Simulation summary

| Compound | Symmetry | Case | experiment | Functional | Remark | Result |
|---|---|---|---|---|---|---|
| Ag6Al intermetallic | C2/m, monoclinic | - | - | GFN1-xTB (tight binding) | doubtful: it relaxed to a cell whose proportions differ from the given one's by over 8% | volume 18 Å³/atom |
| ordered Ga0.5Al0.5P | P3m1, trigonal | +2% uniaxial strain along [11-20] | - | PBEsol on HSE06 bands + SOC | - | electron mobility at 300 K (mean over directions) 334.4 cm²/(V s); electron mobility at 300 K (along the stress) 583.5 cm²/(V s); electron mobility at 300 K (across the stress, on average) 209.9 cm²/(V s); hole mobility at 300 K (mean over directions) 270.0 cm²/(V s); hole mobility at 300 K (across the stress, on average) 334.9 cm²/(V s) |
| Pt2NiZn | Cmmm | - | - | PBEsol | - | bulk modulus 232 GPa |
| copper(II) sulfide (CuS) | F-43m, cubic | - | CuS (P63/mmc): volume 16.82 Å³/atom (55 K, diffraction) | LDA | - | volume 17 Å³/atom |
| TaMo2 | Cmcm | - | - | r2SCAN+rVV10 | - | density of states within about 0.2 eV of the Fermi level 0.429 states/eV per atom |
| ordered ZnS0.25Se0.5Te0.25 | P-4m2, tetragonal | - | - | Stillinger-Weber (force field) | - | shear modulus (Hill average) 34.48 GPa; Young's modulus (Hill average) 91.01 GPa; elastic constant C11 142.0 GPa; elastic constant C12 53.34 GPa; elastic constant C13 64.83 GPa; elastic constant C33 109.9 GPa |
| RuAl7 intermetallic | Cmmm, orthorhombic | - | - | r2SCAN+D3(BJ)+SOC | - | volume 15 Å³/atom |
| MoTaNbC3 | P-3m1 | - | - | r²SCAN | - | volume 11 Å³/atom |
| Co4Ti3Ni intermetallic | Im-3m, cubic | - | - | EAM (force field) | without LO-TO splitting | highest zone-center phonon frequency 347 cm-1 |
| TlSe-type In0.5Ga0.5Te | - | - | - | HSE06 | - | computed smallest direct gap 0.206 eV |
| Cu2CdCl4 | P-42m | on the lattice of Cu2ZnCl4 | - | r2SCAN+D3(BJ) | - | computed smallest direct gap 1.267 eV |
| Si3C | P-3m1 | - | - | r²SCAN | - | formation energy 0.3 eV/atom |